[r2SCAN+rVV10] K2MgCoH6 (P-3m1): ΔHf = -0.28 eV/atom
[r2SCAN] LuCuSi (P63/mmc): ΔHf = -0.70 eV/atom
[MACE-MPA-0 (machine-learned potential)] MgZn5B2N6 (I4/mmm): ΔHf = -0.16 eV/atom
[LDA] Sb2SSe2 (R3m) (remark: doubtful: it includes the strain energy of another functional's geometry): ΔHf = -0.26 eV/atom
[r2SCAN] Ca2ZnNBi (P2_1/m): ΔHf = -0.83 eV/atom
[rSCAN] YSc2In3N6 (Cm) (remark: doubtful: it includes the strain energy of another functional's geometry): ΔHf = -1.01 eV/atom
[HSE06] Bi2InSbTe6 (Imm2) (remark: doubtful: it includes the strain energy of another functional's geometry): ΔHf = -0.05 eV/atom
[r2SCAN+D3(BJ)] InAlS3 (Cmc2_1), two-dimensional (2D) nanosheet, 1 layer: ΔHf = -1.05 eV/atom
[PET-MAD-S 1.6 (machine-learned potential)] TaMo2BC (Pmc2_1): ΔHf = -0.16 eV/atom
[PBEsol] NbZrTi2As2 (Cmcm): ΔHf = -0.88 eV/atom
[r2SCAN] NaTaO3 (sodium tantalum oxide) (R3c): ΔHf = -2.89 eV/atom [lab value: NaTaO3 (orthorhombic perovskite, Pnma): formation enthalpy = -1378 kJ/mol (powder, 298 K, oxide melt solution calorimetry with thermochemical cycle)]
[HSE06] CaGa2As2O7 (R32): ΔHf = -1.92 eV/atom